Calculated properties

Be2 O5 Y2 (C2/c, #15) / r2SCAN meta-GGA / E_form -3.40 eV/atom
Ga1 Ni4 Zn1 (Amm2, #38), element: H / r2SCAN meta-GGA / theoretical band gap after filling with hydrogen 0.00 eV
Be1 Li1 N1 (P6_3/mmc, #194) / DFT (PBE) / V/N 7.9 Å^3/atom; vs experimental value: Be1 Li1 N1 (P21/c): volume = 8.58 Å³/atom (diffraction)
EuCl2 (Fm-3m) / r2SCAN meta-GGA / maximum on-site magnetic moment 6.91 Bohr magnetons / magnetisation μ_0M 0.97 T / energy advantage of parallel spin alignment over the best alternative arrangement 2 meV per magnetic atom
S3 Sb2 (P2_1/m, #11) / r²SCAN+rVV10 / V/N 25.0 Å^3/atom; vs experimental value: S3 Sb2 (Pnma): volume = 24.22 Å³/atom (128 K, diffraction)
MnC3S (Pmm2) / r²SCAN+rVV10 / mass density 2.83 g/cc / energy relative to the most stable decomposition products 70 meV/atom / cohesive energy (E_coh) 6.30 eV/atom / DOS at E_F 0.00 per eV per atom
Ge3 O10 Ti2 (Cm, #8) / DFT (PBEsol) / V/N 9.8 Å^3/atom
SrMg2Mo3O12 (R-3c) / r²SCAN+U / V/N 16.8 Å^3/atom